Hg2Cd3Se4Te (Imm2), +2% isotropic strain within the (100) plane
functional: SOGGA11
volume per atom: 34.2 A^3/atom

NiSn4 (P3121)
functional: HSE06
volume per atom: 22.7 A^3/atom

PtNi4 (I4/mmm)
functional: PBEsol
volume per atom: 11.5 A^3/atom

Sr2PdLi (P4/mmm)
functional: PBEsol
volume per atom: 29.7 A^3/atom

thiocarbamide (P21212)
functional: rVV10
volume per atom: 10.7 A^3/atom

NbReSe4 (Pm)
functional: rVV10
volume per atom: 21.6 A^3/atom

Pb2CdV6O18 (R3m)
functional: PBE+U
volume per atom: 12.7 A^3/atom

PdNiIn2 (P3m1)
functional: PBEsol
volume per atom: 17.8 A^3/atom

HfCuSn (P63/mmc)
functional: LDA
volume per atom: 17.3 A^3/atom

HfPo (F-43m)
functional: PBEsol+SOC
volume per atom: 35.6 A^3/atom
experimental value: HfPo (P63/mmc): volume = 23.95 Å³/atom (diffraction)

AuCuIn2Bi4 (P3m1)
functional: PET-OMat-S (machine-learned potential)
volume per atom: 28.5 A^3/atom

cadmium diarsenide (I4122), +2% isotropic strain within the (110) plane
functional: r2SCAN
volume per atom: 26.2 A^3/atom